| compound | space group | system | method | result | experiment |
|---|---|---|---|---|---|
| AlZnSbTe | R3m, #160 | temperature: 300 | HSE06 | HSE06 BTE lattice thermal conductivity κL in the best-conducting direction at 300 K 15.83 W/(m·K); average isotopically pure lattice thermal conductivity at 300 K (BTE, HSE06) 15.92 W/(m·K); Γ_4ph/Γ_total of heat-carrying modes (300 K, BTE, HSE06) 15.7 %; thermal-conductivity-weighted median phonon mean free path at 300 K from HSE06 BTE calculations 91.7 nm; κph(300 K) along a from HSE06 Boltzmann transport calculations 15.83 W/(m·K); κL along b at 300 K (BTE, HSE06) 15.83 W/(m·K) | - |
| InBa2LiTe3 | P63mc, #186 | - | HSE06 | computed band-gap energy 1.9 eV | - |
| GeSiB2As4O13 | P1, #1 | - | r2SCAN0 | computed Eg^dir 7.01 eV; computed SOC-corrected band gap 6.87 eV; ρ 3.16 g cm⁻³; signed distance to the hull of all other phases (positive above) 56 meV per atom | - |
| InPbCaNaSe4 (111) surface | C2/c, #15 | - | r2SCAN | surface energy σ 0.3 J m-2 | - |
| fluorite-type Ga2Pt | Fm-3m, #225 | - | r2SCAN | electrical resistivity due to phonon scattering at 300 K in the direction of highest conductivity, calculated with r²SCAN 10.87 μΩ cm; resistivity anisotropy ρ_max/ρ_min (r2SCAN) 1.00; phonon-limited electrical resistivity at 77 K from the Ziman formula 2.21 μΩ cm; r2SCAN relative temperature coefficient of the electron-phonon resistivity, d(ln ρ)/dT, at 300 K 0.347 % per K; electron transport lifetime τtr at 300 K (Drude model, r2SCAN) 6.3 fs; plasma energy ħω_p (r2SCAN) 8.47 eV | - |
| CsSi8H | P21/m | - | r2SCAN | ρ 2.77 g cm⁻³; signed distance to the hull of all other phases (positive above) 18 meV per atom; atomization energy per atom 4.08 eV atom⁻¹ | - |
| Mn2FeAg3 | P4/nmm | (001) surface | r2SCAN | work function 4.2 eV | - |
| stannite ZnCu2SiTe4 | I-42m, #121 | - | HSE06 | computed Eg^dir 1.11 eV | band gap = 1.47 eV (stannite, 300 K, direct) |
| CuCsGeSe3 | P4cc, #103 | - | HSE06 | E_form -0.7 eV atom⁻¹ | - |
| Lu3Ga5O12 | Ia-3d | - | r2SCAN | E_form -2.8 eV atom⁻¹ | - |
| antiperovskite Ba3SnO | Pm-3m | - | r2SCAN+rVV10 | V/N 32 Å³ per atom | volume = 32.34 Å³/atom (diffraction) |
| tetragonal pentatantalum trisilicide (111) surface | - | - | r2SCAN | surface energy σ 2.8 J m-2 | - |